At the WC level, TiTa<sub>2</sub>Si<sub>6</sub> (No. 21) (remark: doubtful: it includes the strain energy of another functional's geometry) shows a formation energy from the elements of -0.60 eV atom⁻¹.

According to r²SCAN+rVV10, lead magnoniobate (Pb<sub>3</sub>MgNb<sub>2</sub>O<sub>9</sub>) (No. 164) has a formation energy from the elements of -2.35 eV atom⁻¹.

At the r2SCAN level, HfZr<sub>3</sub>O<sub>8</sub> (No. 1) (remark: doubtful: it includes the strain energy of another functional's geometry) shows a formation energy from the elements of -3.83 eV atom⁻¹.

According to PBEsol+D3(BJ), a sheet of Sn2SiGeSe2S6 has a formation energy from the elements of -0.42 eV atom⁻¹.

According to SevenNet-0 (machine-learned potential), Ni<sub>3</sub>Sn<sub>2</sub>S<sub>2</sub> (No. 166) has a formation energy from the elements of -0.40 eV atom⁻¹.

According to PBEsol, In<sub>3</sub>As<sub>2</sub>Sb (No. 119) has a formation energy from the elements of -0.14 eV atom⁻¹.

At the PET-OMat-S (machine-learned potential) level, TiTaGe<sub>2</sub> (No. 38) (remark: doubtful) shows a formation energy from the elements of -0.29 eV atom⁻¹.

According to MACE-MPA-0 (machine-learned potential), PtNiGe<sub>2</sub> (No. 31) has a formation energy from the elements of -0.38 eV atom⁻¹.

According to PBE, GeSiS<sub>3</sub>O (No. 1) has a formation energy from the elements of -0.84 eV atom⁻¹.

According to PET-OMAD-S (machine-learned potential), AlGaP<sub>2</sub> (No. 156) has a formation energy from the elements of -0.48 eV atom⁻¹.

At the PBEsol level, PdPt<sub>3</sub>Ge<sub>4</sub> (No. 6) shows a formation energy from the elements of -0.52 eV atom⁻¹.

According to PET-MAD-S 1.6 (machine-learned potential), matlockite-type BaFI has a formation energy from the elements of -3.31 eV atom⁻¹.

According to PET-OMat-S (machine-learned potential), Cd4Te3S (Pm-3m) has a formation energy from the elements of -0.28 eV atom⁻¹.

According to LDA, copper tantalum selenide (Cu<sub>3</sub>TaSe<sub>4</sub>) (No. 215) (remark: doubtful: it includes the strain energy of another functional's geometry) has a formation energy from the elements of -0.35 eV atom⁻¹.

According to r2SCAN, In<sub>2</sub>Al<sub>3</sub>As<sub>5</sub> (No. 160) (remark: doubtful: it includes the strain energy of another functional's geometry) has a formation energy from the elements of -0.51 eV atom⁻¹.

At the MACE-MPA-0 (machine-learned potential) level, HfSnGe<sub>4</sub>Si<sub>2</sub>O<sub>16</sub> (No. 12) shows a formation energy from the elements of -2.20 eV atom⁻¹.

At the PBE+D3(BJ) level, BiInSb<sub>2</sub>Te<sub>6</sub> (No. 8) shows a formation energy from the elements of -0.18 eV atom⁻¹.

According to LDA, β-zirconium monosilicide (remark: doubtful: it includes the strain energy of another functional's geometry) has a formation energy from the elements of -1.02 eV atom⁻¹. As measured, ZrSi (phase not stated) has a formation enthalpy of -155 kJ/mol (298 K).

According to PBEsol, GeSiCSn (No. 156) has a formation energy from the elements of 0.38 eV atom⁻¹.

According to WC, a sheet of Pt3S2Se4 (remark: doubtful: it includes the strain energy of another functional's geometry) has a formation energy from the elements of -0.38 eV atom⁻¹.

At the PBEsol level, M'-yttrium orthotantalate (No. 13) (remark: doubtful: it includes the strain energy of another functional's geometry) shows a formation energy from the elements of -3.45 eV atom⁻¹. Experimentally, it has a formation enthalpy of -2067 kJ/mol (M' monoclinic, powder, 298 K, oxide melt solution calorimetry with literature oxide enthalpies).

At the LDA level, FeNiB<sub>2</sub> (No. 31) (remark: doubtful: it includes the strain energy of another functional's geometry) shows a formation energy from the elements of -0.45 eV atom⁻¹.

At the MACE-MPA-0 (machine-learned potential) level, PtPd<sub>2</sub> (No. 139) shows a formation energy from the elements of -0.02 eV atom⁻¹.

According to PBE, zinc-blende boron monophosphide (remark: doubtful: it includes the strain energy of another functional's geometry) has a formation energy from the elements of -0.42 eV atom⁻¹. In the lab, it shows a formation enthalpy of -27.6 kcal/mol, or -0.598 eV/atom (cubic, 298 K).

According to r2SCAN, SnGeSi<sub>2</sub>O<sub>8</sub> (No. 5) (remark: doubtful: it includes the strain energy of another functional's geometry) has a formation energy from the elements of -2.29 eV atom⁻¹.

At the LDA level, CsK<sub>3</sub>Ag<sub>2</sub>SbBi (No. 6) (remark: doubtful: it includes the strain energy of another functional's geometry) shows a formation energy from the elements of -0.33 eV atom⁻¹.

At the PET-OMat-S (machine-learned potential) level, Rh<sub>3</sub>Ir (No. 25) shows a formation energy from the elements of 0.03 eV atom⁻¹.

At the SevenNet-0 (machine-learned potential) level, CoNiGe2 (Pmn21) shows a formation energy from the elements of -0.29 eV atom⁻¹.

At the rSCAN level, Hf2ZrTi2N5 (I4/mmm) shows a formation energy from the elements of -1.97 eV atom⁻¹.

At the PET-OMAD-S (machine-learned potential) level, auricupride (Cu<sub>3</sub>Au) shows a formation energy from the elements of -0.05 eV atom⁻¹. As measured, it has a formation enthalpy of -29 kJ/mol (320 K).

At the r²SCAN+SOC level, ThPd (No. 62) (remark: doubtful: it includes the strain energy of another functional's geometry) shows a formation energy from the elements of -0.79 eV atom⁻¹.

According to PBE+D3(BJ), Al<sub>4</sub>B<sub>4</sub>N<sub>4</sub>SbAs<sub>3</sub> (No. 187) has a formation energy from the elements of -0.04 eV atom⁻¹.